{"compound": "NiSi4TiZr2", "space_group": "Pm", "method": "DFT (PBEsol)", "intrinsic resistivity at 300 K [μΩ cm]": 71.6}
{"compound": "Sc2SbSe", "space_group": "R-3m", "method": "DFT (r2SCAN)", "intrinsic resistivity at 300 K [μΩ cm]": 32.4}
{"compound": "MgSc2Si2", "space_group": "P4/mbm", "system": "on the lattice of Sc2AlSi2", "method": "DFT (PBEsol)", "intrinsic resistivity at 300 K [μΩ cm]": 26.8}
{"compound": "Ag7Pt", "space_group": "Fm-3m", "system": "on the lattice of Rh7Pt", "method": "DFT (r2SCAN)", "intrinsic resistivity at 300 K [μΩ cm]": 1.3}
{"compound": "CuO (copper(II) oxide)", "space_group": "P42/mmc", "method": "DFT (PBEsol)", "intrinsic resistivity at 300 K [μΩ cm]": 32.8}
{"compound": "YAl2Ge2", "space_group": "P-3m1", "method": "DFT (PBEsol)", "intrinsic resistivity at 300 K [μΩ cm]": 16.1}
{"compound": "Hf4C3N", "space_group": "Cmmm", "method": "DFT (PBEsol)", "intrinsic resistivity at 300 K [μΩ cm]": 11.8}
{"compound": "CuSnY", "space_group": "P4/nmm", "method": "DFT (r2SCAN)", "intrinsic resistivity at 300 K [μΩ cm]": 30.1}
{"compound": "Zr6AgGa", "space_group": "Pm-3", "method": "DFT (PBEsol)", "intrinsic resistivity at 300 K [μΩ cm]": 47.6}
{"compound": "In6Zr", "space_group": "Fm-3m", "method": "DFT (PBEsol)", "remark": "doubtful: two programs disagree under PBEsol", "intrinsic resistivity at 300 K [μΩ cm]": 33.2}
{"compound": "MoNbTa2", "space_group": "Fm-3m", "system": "on the lattice of NbW2Mo", "method": "DFT (PBEsol)", "intrinsic resistivity at 300 K [μΩ cm]": 7.7}
{"compound": "AlHfPd2", "space_group": "P63/mmc", "method": "DFT (r2SCAN)", "intrinsic resistivity at 300 K [μΩ cm]": 22.4}
{"compound": "MgRhZn", "space_group": "Imma", "system": "on the lattice of MgAgZn", "method": "DFT (r2SCAN)", "intrinsic resistivity at 300 K [μΩ cm]": 27.0}
{"compound": "BHf4N", "space_group": "Cmmm", "method": "DFT (PBEsol)", "intrinsic resistivity at 300 K [μΩ cm]": 38.5}
{"compound": "V2CGe", "space_group": "P63/mmc", "system": "+3.38% shear strain between [1-100] and [11-20]", "measured": "unstrained V2CGe (P63/mmc): resistivity 36 μΩ cm (300 K)", "method": "DFT (PBEsol)", "intrinsic resistivity at 300 K [μΩ cm]": 22.1}
{"compound": "HfN6Ti5", "space_group": "P4/mmm", "method": "DFT (r2SCAN)", "intrinsic resistivity at 300 K [μΩ cm]": 27.0}
{"compound": "MoPt2Ta", "space_group": "Cmmm", "method": "DFT (r2SCAN)", "remark": "doubtful", "intrinsic resistivity at 300 K [μΩ cm]": 25.6}
{"compound": "CaNi2Ga", "space_group": "R-3m", "method": "DFT (PBEsol)", "intrinsic resistivity at 300 K [μΩ cm]": 11.6}
{"compound": "Ti2W2CN3", "space_group": "Pmm2", "method": "DFT (r2SCAN)", "intrinsic resistivity at 300 K [μΩ cm]": 87.1}
{"compound": "ScRhPtSn", "space_group": "I-4m2", "method": "DFT (r2SCAN)", "intrinsic resistivity at 300 K [μΩ cm]": 38.2}
{"compound": "Al3Ga2NiSc3", "space_group": "P-62m", "method": "DFT (PBEsol)", "intrinsic resistivity at 300 K [μΩ cm]": 29.4}
{"compound": "TiRhAl5", "space_group": "P4/mmm", "method": "DFT (r2SCAN)", "intrinsic resistivity at 300 K [μΩ cm]": 14.7}
{"compound": "BePd2", "space_group": "I4/mmm", "method": "DFT (PBEsol)", "intrinsic resistivity at 300 K [μΩ cm]": 3.6}
{"compound": "CN3Nb2W2", "space_group": "P3m1", "method": "DFT (r2SCAN)", "intrinsic resistivity at 300 K [μΩ cm]": 19.6}
{"compound": "AlHfZr2", "space_group": "I4/mmm", "method": "DFT (r2SCAN)", "intrinsic resistivity at 300 K [μΩ cm]": 40.8}
{"compound": "AuLa", "space_group": "Cmcm", "method": "DFT (r2SCAN)", "intrinsic resistivity at 300 K [μΩ cm]": 23.8}
{"compound": "Al2PtSrZn", "space_group": "I4mm", "method": "DFT (PBEsol)", "intrinsic resistivity at 300 K [μΩ cm]": 18.9}
{"compound": "In2TaTi3", "space_group": "P4/mmm", "method": "DFT (PBEsol)", "intrinsic resistivity at 300 K [μΩ cm]": 34.2}
{"compound": "CoPdO2 (palladium cobaltate)", "space_group": "R-3m", "system": "on the lattice of RhPdO2", "measured": "CoPdO2 (delafossite 3R, R-3m): resistivity 3.1 μΩ cm (in the basal plane, 295 K, four-wire transport on focused-ion-beam-patterned crystal)", "method": "DFT (PBEsol)", "intrinsic resistivity at 300 K [μΩ cm]": 16.7}
{"compound": "Al3CuNiPt", "space_group": "P3m1", "system": "+2.4% uniaxial strain along [1-100]", "method": "DFT (PBEsol)", "intrinsic resistivity at 300 K [μΩ cm]": 10.4}
{"compound": "HfMo3Nb", "space_group": "R3m", "system": "on the lattice of TaNbMo3", "method": "DFT (PBEsol)", "intrinsic resistivity at 300 K [μΩ cm]": 9.3}
{"compound": "MgRu2Ti", "space_group": "P4/mmm", "method": "DFT (r2SCAN)", "intrinsic resistivity at 300 K [μΩ cm]": 15.7}